First-principles data

Q: What does r²SCAN+rVV10 give for Al5Sb3Te3 [Cm]?
A: The volume is 30.2 Å³ per atom.

Q: What does r2SCAN give for Y7Zr8TaN16 [P-1]?
A: The elastic shear modulus is 155 GPa and the E-modulus is 377 GPa.

Q: What does r2SCAN give for FeSbTe [P21/c] (no spin)?
A: The volume is 20.5 Å³ per atom.

Task: estimate the r2SCAN result for LiTa5Ru6 [Immm].
Answer: theoretical band gap 0.00 eV

In experiments on CsErCdTe3 (Cmcm), the volume is 36.59 Å³/atom (293 K, diffraction).
Q: What does HSE06+D3 give for CsErCdTe3 [Cmcm]?
A: The volume is 34.5 Å³ per atom.

Task: estimate the r²SCAN+rVV10 result for Si2Te [I-42m].
Answer: magnetization M 0.00 Bohr magnetons per atom

Q: What does r2SCAN give for TmHfN2 [P4/mmm]?
A: The elastic shear modulus is 176 GPa and the E-modulus is 423 GPa.

Task: estimate the r2SCAN result for a (1 0 2) slab of CuGeAsS [I212121].
Answer: surface energy γ 0.53 J/m²